compound  space group  case  theory  remark  result  measured
zinc chromium fluoride (ZnCrF5)  No. 15  -  r²SCAN+U  -  volume 12 Å³ per atom  -
ordered Cd0.25Zn0.75Se  No. 215  -  HSE06  -  magnetic moment 0.0 μB per atom  -
barium magnesium phosphide (Ba2MgP2)  No. 36  (011) slab  r²SCAN+rVV10  -  surface energy 0.7 J/m²  -
vanadium chromium carbide (V2Cr2C3)  No. 63  -  r2SCAN  the magnetic order is undecided  magnetic moment 0.0 μB per atom  -
Ti2In  P-3m1  -  PBEsol+DMFT at 600 K with a fixed double counting  -  magnetic ions' share of the states at the poorer edge of the gap by DMFT, taken as 0 if there is no gap or a wide band sets it 0.00 %  -
Br2 Ge1 I2  No. 15  -  r²SCAN+rVV10  -  bulk modulus 8 GPa  -
MnNi6Al intermetallic  No. 123  (113) slab  r2SCAN  -  surface energy 2.4 J/m²  -
cesium lithium vanadium oxide (Cs2LiVO4)  No. 36  -  HSE06  -  calculated band gap 5.6 eV  band gap = 3.7 eV (orthorhombic Cmc21, powder, UV-vis-NIR diffuse reflectance)
calcium tantalum nitride (CaTaN2)  No. 166  -  r2SCAN  -  formation energy -1.4 eV per atom  formation enthalpy = -643.7 kJ/mol (powder, high-temperature oxide melt drop solution calorimetry)
Ba2 S1 Se3 Si1  No. 11  -  diffusion Monte Carlo on cohesion (with LDA's fixed nodes)  -  cohesive energy by diffusion Monte Carlo 4.48 eV per atom  -
α-BeH2  -  -  r²SCAN+rVV10  -  density 0.80 g/cm³; cohesive energy 2.95 eV/atom  BeH2 (amorphous): density = 0.65 g/cm³ (298 K)
DyRe2Fe10 intermetallic  No. 71  -  r2SCAN  -  density 10.45 g/cm³; energy above competing phases 73 meV/atom; states at Fermi level 0.62 per eV per atom  -
titanium nitride (TiN)  -  -  r2SCAN  -  magnetic moment 0.0 μB per atom  -
trigonal YOF  -  -  diffusion Monte Carlo on cohesion (with LDA's fixed nodes, against r²SCAN)  -  correction by diffusion Monte Carlo to the cohesive energy 0.09 eV per atom  -
manganese iron gallium nitride (Mn6FeGaN2)  No. 225  -  r2SCAN  -  volume 12 Å³ per atom  -
MnNiRhIn intermetallic  No. 216  -  r2SCAN  -  magnetic moment 1.3 μB per atom  -